Computed values

* barium indium oxide in Pmm2, neutral In vacancy defect (6-fold site), 36-atom cell: r2SCAN+D4 calculated largest spacing between adjacent energy levels near the Fermi level 1.068 eV, calculated electronic gap between occupied and empty levels 0.022 eV [experiment: Ba2In2O5 (Ima2): optical gap = 2.94 eV (at an unstated temperature, by diffuse reflectance spectroscopy, on a polycrystal)]
* Ga4NP2As in P-4m2, S replacing As, 1 in 4: MS1 calculated largest spacing between adjacent energy levels near the Fermi level 0.439 eV, calculated electronic gap between occupied and empty levels 0.000 eV
* Mg2Sn2GeO8 in C2/m, neutral O vacancy defect (next to 3 Mg and 1 Sn), 26-atom cell: rev-vdW-DF2 calculated largest spacing between adjacent energy levels near the Fermi level 1.709 eV, calculated electronic gap between occupied and empty levels 1.709 eV
* Ca3AsP2 in P-62m, Si replacing As, 1 in 6: HSE06 calculated largest spacing between adjacent energy levels near the Fermi level 0.494 eV, calculated electronic gap between occupied and empty levels 0.000 eV
* GST-124 in R3m, Rh replacing Sb (site 1 of 2), 1 in 8: HSE06 calculated largest spacing between adjacent energy levels near the Fermi level 0.243 eV, calculated electronic gap between occupied and empty levels 0.243 eV
* lithium niobite (LiNbO2), Na replacing Li, 25% Na: evGW@r2SCAN (remark: doubtful) calculated largest spacing between adjacent energy levels near the Fermi level 2.645 eV
* As2S2Se, Pb replacing As (site 2 of 2) in a sheet, 1 in 8: HSE06 calculated largest spacing between adjacent energy levels near the Fermi level 2.785 eV, calculated electronic gap between occupied and empty levels 0.000 eV
* Li2MgGeTe4 in I-4, Br replacing Te, 1 in 16: HSE12s calculated largest spacing between adjacent energy levels near the Fermi level 0.870 eV, calculated electronic gap between occupied and empty levels 0.870 eV, M_tot per cell 1 μB, max. atomic spin moment m_s 0.264 μB
* cadmium metatitanate in Pmc21, Ga replacing Cd (site 1 of 2), 1 in 8: r²SCAN calculated largest spacing between adjacent energy levels near the Fermi level 2.603 eV, calculated electronic gap between occupied and empty levels 0.000 eV [experiment: undoped CdTiO3 (Pnma): band gap = 2.8 eV (powder, diffuse reflectance)]
* Cs6Cd6SCl11Br6 in C2/m: GW (G0W0@r2SCAN) calculated largest spacing between adjacent energy levels near the Fermi level 2.480 eV, calculated electronic gap between occupied and empty levels 2.480 eV
* InClBr2 in P1: HSE06+D3(BJ) calculated largest spacing between adjacent energy levels near the Fermi level 3.928 eV, calculated electronic gap between occupied and empty levels 3.928 eV
* Rb2Cd5As4 in Cmcm, Ag replacing Cd (site 3 of 3), 1 in 20: HSE06 calculated largest spacing between adjacent energy levels near the Fermi level 0.216 eV, calculated electronic gap between occupied and empty levels 0.000 eV
* In2GaSe3 in C2/m: HSE06+D3(BJ) calculated largest spacing between adjacent energy levels near the Fermi level 1.696 eV, calculated electronic gap between occupied and empty levels 1.696 eV
* Ti3Pt2NiSi3 in P3m1, neutral Ni vacancy defect, 36-atom cell: r2SCAN+rVV10 calculated largest spacing between adjacent energy levels near the Fermi level 0.645 eV, calculated electronic gap between occupied and empty levels 0.645 eV
* Ge2Si in P-3m1: r²SCAN calculated largest spacing between adjacent energy levels near the Fermi level 0.636 eV, calculated electronic gap between occupied and empty levels 0.636 eV
* CsYMnBr6 in P312, Ba replacing Cs, 1 in 6: PBEsol calculated largest spacing between adjacent energy levels near the Fermi level 2.087 eV, calculated electronic gap between occupied and empty levels 0.000 eV
* Ga3Al3PAs5 in P1, neutral Ga-on-Al antisite defect (site 2 of 3), 24-atom cell: HSE06 calculated largest spacing between adjacent energy levels near the Fermi level 2.007 eV, calculated electronic gap between occupied and empty levels 2.007 eV
* Sn2Sb2Se5 in P-3m1, neutral Sb vacancy defect, 36-atom cell: HSE06 calculated largest spacing between adjacent energy levels near the Fermi level 0.379 eV, calculated electronic gap between occupied and empty levels 0.000 eV
* MgSb2F8, neutral F vacancy defect (site 1 of 3) in a sheet, 33-atom cell: HSE06 calculated largest spacing between adjacent energy levels near the Fermi level 2.766 eV, calculated electronic gap between occupied and empty levels 2.378 eV, M_tot per cell 1 μB, max. atomic spin moment m_s 0.171 μB
* RbTlZn2Sb2 in P-3m1, neutral Tl-on-Rb antisite defect, 24-atom cell: B3LYP calculated largest spacing between adjacent energy levels near the Fermi level 1.419 eV, calculated electronic gap between occupied and empty levels 1.419 eV
* ordered Ga0.875Al0.125As in P3m1, Sn replacing Ga (site 2 of 7), 1 in 21: HSE06 calculated largest spacing between adjacent energy levels near the Fermi level 1.020 eV, calculated electronic gap between occupied and empty levels 0.000 eV
* InAl2N3 in Cc: DD-RSH-CAM calculated largest spacing between adjacent energy levels near the Fermi level 3.755 eV, calculated electronic gap between occupied and empty levels 3.755 eV
* ZnGePAs in I212121: MVS calculated largest spacing between adjacent energy levels near the Fermi level 1.608 eV, calculated electronic gap between occupied and empty levels 1.608 eV
* Ga3N2P in R3: DD-r2SCANH calculated largest spacing between adjacent energy levels near the Fermi level 1.234 eV, calculated electronic gap between occupied and empty levels 1.234 eV